With SevenNet-l3i5+D3(BJ) (machine-learned potential), we obtain for Ba2CaB2Se4S2 (P-1, No. 2) a cell volume per atom of 25.8 Å^3/atom.

Calculations on NbW7 (P4/mmm) with PET-OMAD-S (machine-learned potential) yield a cell volume per atom of 15.9 Å^3/atom.

Calculations on Hf3SSe2Te3 (P3m1, No. 156) with r²SCAN+D3(BJ) yield a cell volume per atom of 27.4 Å^3/atom.

Calculations on Ba2SrS3 (Immm, No. 71) with PET-OMAD-S (machine-learned potential) yield a cell volume per atom of 30.1 Å^3/atom.

With PBEsol, we obtain for SnGe4Pb (P3m1, No. 156) a cell volume per atom of 27.7 Å^3/atom.

With PBEsol, we obtain for W2CuAl5 (P4/mmm, No. 123) a cell volume per atom of 14.4 Å^3/atom.

With PBEsol, we obtain for SrCaF4 (P4/mmm, No. 123) ((1,1) superlattice) a cell volume per atom of 14.6 Å^3/atom.

Calculations on Cs2MgH4 (I4/mmm) (+1.2% biaxial strain in the (100) plane) with PBEsol+D3 yield a cell volume per atom of 18.5 Å^3/atom. As measured, unstrained Cs2MgH4 (Pnma) has a volume of 23.59 Å³/atom (diffraction).

Calculations on KAgO (P4/nmm, No. 129) with MACE-MPA-0 (machine-learned potential) yield a cell volume per atom of 18.1 Å^3/atom. Measurements on KAgO (I-4m2) find a volume of 22.34 Å³/atom (diffraction).

Calculations on In2Ga2AlAs5 (R3m, No. 160) with r2SCAN yield a cell volume per atom of 25.0 Å^3/atom.

With PBEsol, we obtain for Hf2TiN (P63/mmc, No. 194) a cell volume per atom of 15.8 Å^3/atom.

With r²SCAN+D3(BJ)-ATM, we obtain for MoSi2-type Au2Al (I4/mmm, No. 139) (-0.8% [110] uniaxial strain) a cell volume per atom of 16.2 Å^3/atom.

Calculations on Ti2Pd2InGa (P-6m2, No. 187) with r2SCAN yield a cell volume per atom of 16.2 Å^3/atom.

With r2SCAN, we obtain for hcp Co (P63/mmc) (-2% uniaxial strain along [1-100]) a cell volume per atom of 10.6 Å^3/atom. Experimentally, unstrained Co (P63/mmc) has a volume of 11.07 Å³/atom (diffraction).

With r2SCAN, we obtain for MoRu3 (P63/mmc) a cell volume per atom of 14.0 Å^3/atom.

With PBEsol, we obtain for Zr3MnO (Pm-3m, No. 221) a cell volume per atom of 16.8 Å^3/atom.